Simulation summary

Crystal	Symmetry	System	Method	Result	experiment
Y2ScAlO6	No. 187	(11-20) facet, slab thickness = 5.3 Å	DFT (LDA)	calculated smallest direct gap 2.958 eV	-
BN (boron nitride)	No. 187	2D sheet, thickness 1 layer	HSE06@PBE	calculated band gap 5.65 eV	BN (P-6m2): optical gap = 5.83 eV (film, 1 layer, UV-vis absorption)
ThPd	No. 62	Ag substitutional on Pd, site fraction 1/16	DFT-PBEsol	substitution energy 1.41 eV	-
rutile manganous fluoride	No. 136	Cr substitutional on Mn, site fraction 1/8	DFT (r2SCAN)	lattice constant a 4.842 Å; lattice constant c 3.320 Å; mean distance from the doped site to its 6 nearest neighbours 2.124 Å; change in volume per atom -0.396 %	-
Sn2SSe	Pmn21	(100) surface, 6.2 Å film	DFT-PBEsol	ionization energy 5.16 eV	-
CaCu5-type YNi5	-	Ca substitutional on Y, site fraction 1/6	DFT (r2SCAN)	density of states within about 0.4 eV of the Fermi level 0.900 states/eV per atom; spin polarisation near the Fermi level -55.64 %; net spin moment of the cell 12.27 μB; largest spin moment on one atom 0.542 μB	-
6H-zinc monoselenide	-	Li substitutional on Zn (site 1 of 3), site fraction 1/18	DFT-PBE	calculated widest gap near the Fermi level 1.349 eV; calculated gap between filled and empty levels 0.000 eV	undoped ZnSe (cubic, F-43m): band gap = 2.6 eV
TlGa3Ge4Te4	No. 8	2D sheet, thickness 1 layer	PBE+D3(BJ)	mean distance to the nearest neighbour 2.547 Å; height between the outermost atoms 8.608 Å; lattice constant a 4.123 Å; lattice constant b 7.115 Å	-